Computed values

| compound | space group | case | functional | remark | result | measured |
|---|---|---|---|---|---|---|
| rhombohedral Cu<sub>3</sub>Mg<sub>2</sub>SbO<sub>6</sub> | R-3c | - | DFT-r2SCAN | - | K<sub>0</sub> 131 GPa | - |
| tetragonal Tl<sub>2</sub>MgSnTe<sub>4</sub> | I-42m | - | r²SCAN+rVV10 with independent particles and HSE06's gap, at long wavelengths | - | IPA birefringence Δn(0) in the static limit 0.087; independent-particle refractive index in the long-wavelength limit 3.26 | - |
| tetragonal Zr<sub>4</sub>CN | I4<sub>1</sub>md | - | r²SCAN, from the Fermi surface | - | average plasma frequency ω<sub>p</sub> 3.32 eV | - |
| Cd3ZnSe4 | P-43m | - | r²SCAN+rVV10 | - | net spin moment 0.00 μB per atom | - |
| cubic Ti<sub>4</sub>CN<sub>3</sub> | Pm-3m | - | isotropic Eliashberg theory in r²SCAN | - | isotropic Eliashberg T<sub>c</sub> (r2SCAN, SOC-corrected where applicable) 5.4 K | - |
| monoclinic CaHfGeO<sub>5</sub> | C2/c | - | DFT-r2SCAN | - | ΔE<sub>f</sub> -3.01 eV per atom | - |
| orthorhombic ScCrO<sub>3</sub> (scandium chromite) | Pnma | - | Boltzmann equation in r²SCAN | - | relative coherence contribution to the lattice thermal conductivity at 300 K (r2SCAN) 10.58 %; average frequency-normalised phonon broadening at 300 K at the r2SCAN level 2.1 % | - |
| LuCu4In | P63mc | (21-30) surface | DFT-r2SCAN | - | E<sub>vac</sub> − E<sub>F</sub> 4.09 eV | - |
| monoclinic YBiO<sub>4</sub> | P2<sub>1</sub>/c | - | r²SCANh | without LO-TO splitting | highest optical phonon frequency at Γ 698 cm⁻¹ | - |
| TiN (titanium nitride) | - | - | r²SCAN, at 300 K with vibrations | - | phonon-corrected volume V at 300 K from the r2SCAN meta-GGA 9.58 Å^3/atom | volume = 9.49 Å³/atom (diffraction) |
| CdI2-type hafnium disulfide | - | - | r²SCAN+D4 | - | mass per unit volume 5.89 g/cc; ΔE vs. competing phases -90 meV atom⁻¹ | density = 6.03 g/cm³ (hexagonal, theoretical density) |
| double perovskite barium magnesium rhenium oxide | - | - | DFT-r2SCAN | - | net spin moment 0.10 μB per atom | saturation moment per atom = 0.0307 μB (2 K, magnetometry at 7 T along the easy [110] axis) |
| orthorhombic HfTa<sub>3</sub>C<sub>4</sub> | Cmmm | - | DFT-PBEsol | - | volume 11.2 Å^3/atom | - |
| InSbO4 | P2/c | - | DFT-r2SCAN | - | volume 12.1 Å^3/atom | - |
| cubic LiBaF<sub>3</sub> (lithium barium fluoride) | Pm-3m | temperature: 300 | Boltzmann equation in PET-MAD, on a structure that the potential relaxed and DFT didn't | - | relative coherence contribution to the lattice thermal conductivity at 300 K (BTE, machine-learned potential) 8.00 %; four-phonon scattering fraction for heat-carrying phonons at 300 K (BTE, MLIP) 11.0 %; phonon mean free path at 50% cumulative lattice thermal conductivity at 300 K (BTE, machine-learning potential) 7.3 nm; BTE-calculated a-axis lattice thermal conductivity κ<sub>L</sub> at T = 300 K using a machine learning potential (MLP) 3.74 W/(m K); lattice thermal conductivity along the b axis at 300 K from the Boltzmann transport equation with a machine-learning potential 3.74 W/(m K); phonon thermal conductivity along the c axis at 300 K from the BTE with an ML potential 3.74 W/(m K) | - |
| Fe2WO6 | Pbcn | - | r²SCAN+U, with HSE06's ε∞ | - | highest zone-centre vibrational frequency including the LO shift 848 cm⁻¹ | - |